Calculated properties

Calculations on CaNi3Si2 (P6/mmm) with HSE06 hybrid DFT yield a density of electronic states g(E) within roughly 0.2 eV on either side of the Fermi level of 0.431 states/eV per atom.
With SevenNet-0 (machine-learned potential), we obtain for BaZrHf2O7 (C2, No. 5) a mean atomic volume of 13.7 Å^3/atom.
With r2SCAN+D3(BJ), we obtain for OsF6 (P-31m, No. 162) a density of electronic states g(E) within roughly 0.2 eV on either side of the Fermi level of 0.870 states/eV per atom, a spin polarisation in the vicinity of the Fermi level of 100 % and a largest local spin magnetic moment μ_spin of 1.511 μ_B.
With PET-OMAD-S+D3(BJ) (machine-learned potential), we obtain for C12H24As2Te2 (P-1, No. 2) (remark: without LO-TO splitting) a highest optical phonon frequency at Γ of 3029 1/cm.
Calculations on Cs2IrF6 (Fm-3m) (+3% biaxial strain in the (111) plane) with r2SCAN meta-GGA yield a mean atomic volume of 20.9 Å^3/atom. In experiments on unstrained Cs2IrF6 (P-3m1), the volume is 18.78 Å³/atom (296 K, diffraction).
Calculations on MnRu2Co3 (C2/m, No. 12) with MACE-MPA-0 (machine-learned potential) yield a mean atomic volume of 12.2 Å^3/atom.
With r2SCAN meta-GGA, we obtain for LaZrSbO6 (P312, No. 149) an incompressibility of 137 GPa.
With MACE-MPA-0 (machine-learned potential), we obtain for Sr2Sn2Bi (Cmmm, No. 65) (remark: without LO-TO splitting) a highest optical phonon frequency at Γ of 152 1/cm.
Calculations on W4Se5Te3 (P3m1, No. 156) with HSE06 hybrid DFT yield a calculated Eg^dir of 0.705 eV.
With r2SCAN meta-GGA, we obtain for Pb2HgTe3 (Immm, No. 71) a formation energy per atom of -0.32 eV atom⁻¹.
With MACE-MPA-0 (machine-learned potential), we obtain for Ta2Ag (Fmmm) a lowest ω_opt(Γ) (< 0 if imaginary) of 61.90 1/cm.
With PBEsol0, we obtain for C3H3IO2 (Cmce, No. 64) a calculated electronic band gap of 4.41 eV.